Calculated properties

| Compound | Symmetry | System | Method | Remark | Result | observed |
|---|---|---|---|---|---|---|
| RhAl<sub>7</sub> | P4/mmm, no. 123 | - | HSEsol | - | volume 15 Å³/atom | - |
| WPtAg | P4/nmm, no. 129 | - | TM | - | density of states within about 0.2 eV of the Fermi level 0.402 states/eV per atom | - |
| CdSn<sub>4</sub>SeTe<sub>4</sub> | I4mm, no. 107 | - | optB88-vdW | - | energy of formation -0.3 eV/atom | - |
| Ru<sub>4</sub>RhAg | P-6m2, no. 187 | - | GGA-PBEsol | without LO-TO splitting | top optical phonon 279 cm-1 | - |
| chalcopyrite ZnGeAs2 | I-42d | - | PBEsol+D3(BJ) | - | volume 22 Å³/atom | volume 22.40 Å³/atom (diffraction) |
| ZrPt2S3Se3 | Cm | - | HSE06+D3(BJ) | - | energy of formation -0.8 eV/atom | - |
| YbHgSn | P6<sub>3</sub>mc, no. 186 | -2% biaxial strain parallel to (0001) | GGA-PBEsol | - | energy relative to the unstrained cell 8.745 meV/atom; mean in-plane stress, positive in tension -2.915 GPa | - |
| BaCd<sub>2</sub>AgZn | I4mm, no. 107 | - | AM05 | - | energy of formation -0.2 eV/atom | - |
| LuAgSSe | R-3m, no. 166 | -3% biaxial strain parallel to (11-20) | r2SCAN+D3(BJ) | - | volume 22 Å³/atom | - |
| Ru<sub>3</sub>P<sub>2</sub> | P-3m1, no. 164 | - | optB86b-vdW | - | energy of formation -0.4 eV/atom | - |
| MgCdZnSeS<sub>2</sub> | C2, no. 5 | - | GGA-PBEsol | - | energy of formation -0.9 eV/atom | - |
| KNaLi<sub>2</sub>Be<sub>4</sub>Sb<sub>3</sub>P | Cm, no. 8 | - | mBEEF | doubtful: it includes the strain energy of another functional's geometry | energy of formation -0.3 eV/atom | - |
| YTlTe<sub>2</sub> | R-3m, no. 166 | - | r²SCAN | - | volume 35 Å³/atom | - |
| SrCaNCl | P6<sub>3</sub>mc, no. 186 | - | PET-MAD-S 1.6 (machine-learned potential) | - | lowest optical phonon at the zone centre (negative if imaginary) 52.21 cm⁻¹ | - |
| SrGa<sub>2</sub>O<sub>4</sub> | C2, no. 5 | fixed SrAl<sub>2</sub>O<sub>4</sub> cell | HSE | - | computed band gap 4.9 eV | unstrained SrGa2O4 (phase not stated): optical gap 4.7 eV (optical absorption) |
| Li<sub>2</sub>BaSrSb<sub>2</sub> | P-3m1, no. 164 | - | PET-OMAD-S+D3(BJ) (machine-learned potential) | - | volume 27 Å³/atom | - |
| ZrPtSi | F-43m, no. 216 | - | GGA-PBEsol | doubtful | mean lattice thermal conductivity at 300 K 16.42 W/(m K); mean lattice thermal conductivity at 300 K with a single isotope of each element 16.81 W/(m K) | - |
| LiTaIrGa | F-43m | - | PET-OMat-S (machine-learned potential) | - | volume 15 Å³/atom | - |
| KCaBiI6 | P312 | +1.6% biaxial strain in the (0001) plane | r²SCAN | without LO-TO splitting | top optical phonon 170 cm-1 | - |
| AgInSn | I4mm, no. 107 | - | PET-MAD-S 1.6 (machine-learned potential) | without LO-TO splitting | top optical phonon 106 cm-1 | - |
| chalcopyrite ZnSnAs2 | I-42d | - | MS1 | - | energy of formation -0.2 eV/atom | formation enthalpy -58.6 kJ/mol |
| ZrMoZn<sub>6</sub> | P4/mmm, no. 123 | - | BEEF-vdW | - | volume 16 Å³/atom | - |
| Ti<sub>5</sub>In<sub>3</sub> | Cmmm, no. 65 | - | HSE | without LO-TO splitting | top optical phonon 274 cm-1 | - |
| Ba<sub>2</sub>HgO<sub>3</sub> | R-3m, no. 166 | - | mTASK | - | hole mass (harmonic mean over directions) 2.084 m_e | - |
| Cs<sub>4</sub>AuAgAs<sub>2</sub> | C2/m, no. 12 | - | MS1 | doubtful | mean electron mass 0.44 m_e | - |
| Si7C | P-4m2 | -1.6% biaxial strain in the (110) plane | r²SCAN | - | computed band gap 0.0 eV | - |
| N2Se3O2 | C2/c | - | r2SCAN+D3(BJ) | - | bulk modulus 16 GPa | - |
| Sc2PdZn | P4/mmm | - | HSE | - | volume 18 Å³/atom | - |
| Na<sub>2</sub>SiN<sub>2</sub> | C2/m, no. 12 | - | r²SCAN | - | lowest optical phonon at the zone centre (negative if imaginary) 114.2 cm⁻¹ | - |
| RhGeO4 | Cmmm | - | LDA | without LO-TO splitting | top optical phonon 819 cm-1 | - |
| Cd<sub>2</sub>Zn<sub>3</sub>Se<sub>3</sub>Te<sub>2</sub> | R3m, no. 160 | -1% biaxial strain parallel to (11-20) | Stillinger-Weber (force field) | - | lowest optical phonon at the zone centre (negative if imaginary) 34.84 cm⁻¹ | - |
| BaPdNiAl | R3m, no. 160 | - | BEEF-vdW | - | energy of formation -0.5 eV/atom | - |